DFT results

At the r2SCAN level, SnIn2ZnN4 (I-4) shows an atomic volume of 14.5 Å³/atom. According to HSEsol, AlZnY2 (Fm-3m) has a calculated bandgap of 0.00 eV. At the PET-OMat-S (machine-learned potential) level, InTlSeBr6 (I-4) shows an E_f of -0.59 eV atom⁻¹. According to PBEsol, Sn3Mn4Sr4Ge (I4mm) (remark: not the ground state) has a mean density of states in a window of roughly ±0.4 eV centred on EF of 0.832 states/eV per atom, a spin polarisation near the Fermi level of -21.05 % and a largest local magnetic moment (spin contribution) of 3.467 Bohr magnetons. At the Stillinger-Weber (force field) level, Hg5S3SeTe (R3m) shows a compression modulus of 58 GPa. At the HISS level, RhW (Pmma) shows a mean density of states in a window of roughly ±0.2 eV centred on EF of 0.582 states/eV per atom and a mean carrier speed at the Fermi energy of 6.031 10⁵ m/s. At the PBEsol level, AgAu2Cu2 (C2/c) shows an atomic volume of 14.8 Å³/atom. According to HSE06+D3, BSH (P2_1/m) has an average distance from the H site to its first coordination shell of 1.189 Å. According to SCAN+rVV10, HgRb2GeSe4 (I-42m) has an atomic volume of 29.2 Å³/atom. At the HSE06 level, SrGeTeO6 (P312) shows a calculated bandgap of 5.13 eV. When HgSe (F-43m) is measured, the volume is 28.07 Å³/atom (diffraction). At the HSEsol level, cinnabar-type mercury(II) selenide (P3_121) shows an atomic volume of 25.7 Å³/atom. According to r2SCAN, ZnRh3 (P6_3/mmc) has an atomic volume of 13.7 Å³/atom.